Computed values

formula, space group, case, method, remark, maximum zone-center phonon frequency (no LO-TO splitting) [cm^-1], measured
orthorhombic HfPd, "Cmcm, no. 63", -, BEEF-vdW, without LO-TO splitting, 169, -
NaAgAlF6, C2, -, SevenNet-l3i5 (machine-learned potential), doubtful; without LO-TO splitting, 509, -
Ba3In2O6, I4/mmm, -, r2SCAN meta-GGA, without LO-TO splitting, 567, -
orthorhombic Si2Te, "Cmcm, no. 63", -, DFT-LDA, without LO-TO splitting, 496, -
SnPtGe, F-43m, -, PET-OMAD-S (machine-learned potential), without LO-TO splitting, 154, -
MgCd2S2Se, Imm2, at 1 GPa, HSE06 hybrid DFT, without LO-TO splitting, 340, -
monoclinic magnesium metavanadate, "C2/m, no. 12", -2.4% [100] uniaxial strain, DFT (PBEsol), doubtful: a label or description may not fit the structure that was computed; without LO-TO splitting, 996, "unstrained MgV2O6 (monoclinic brannerite-type, C2/m): highest zone-centre phonon 922 cm⁻¹ (powder, 300 K, Raman)"
tetragonal MgScTi2N, "P4/mmm, no. 123", -, HSE06 hybrid DFT, without LO-TO splitting, 576, -
Ga4P3Sb, P-43m, -, DFT (PBEsol), without LO-TO splitting, 336, -
Ca2SrO3, P-3m1, -, DFT (PBEsol), without LO-TO splitting, 492, -
"tetragonal silver(I,III) oxide", "P4_2/mmc, no. 131", -, r2SCAN meta-GGA, without LO-TO splitting, 470, -
orthorhombic ScIn2N3, "Cmc2_1, no. 36", -, PET-OMAD-S+D3(BJ) (machine-learned potential), without LO-TO splitting, 636, -
trigonal Ti2Ta4CN5, "P3m1, no. 156", -, PET-OMat-S (machine-learned potential), without LO-TO splitting, 637, -
orthorhombic Ga3AlP2As2, "Cmm2, no. 35", -, r2SCAN meta-GGA, without LO-TO splitting, 421, -
wurtzite BeS, P63mc, +1.5% biaxial strain in the (11-20) plane, r2SCAN meta-GGA, without LO-TO splitting, 587, -
trigonal Cu2HfAs2, "P-3m1, no. 164", -, DFT (PBEsol), without LO-TO splitting, 240, -
cubic Fe2CoPb, "F-43m, no. 216", -, PET-OMat-S (machine-learned potential), without LO-TO splitting, 209, -
monoclinic Al2ZnSnN4, "Pm, no. 6", -, DFT (PBEsol), without LO-TO splitting, 722, -
tetragonal ordered MgS0.8Se0.2, "I4/mmm, no. 139", -, r2SCAN meta-GGA, without LO-TO splitting, 360, -
monoclinic Sc2SSeTe, "P2_1/m, no. 11", -, rVV10, without LO-TO splitting, 314, -
rhombohedral Mg2CdHg4S7, "R3m, no. 160", +1.5% biaxial (0001) strain at constant perpendicular cell length, PET-MAD-S 1.6+D3(BJ) (machine-learned potential), without LO-TO splitting, 365, -
diamond (carbon), -, -, r2SCAN meta-GGA, without LO-TO splitting, 1323, "highest zone-centre phonon 1332 cm⁻¹ (diamond, single crystal, Raman)"
Mg3ZnO4, Pmm2, +3% biaxial strain in the (001) plane, DFT (PBEsol), without LO-TO splitting, 542, -
rhombohedral SrAl2TiO6, "R-3, no. 148", -, DFT (PBEsol), without LO-TO splitting, 661, -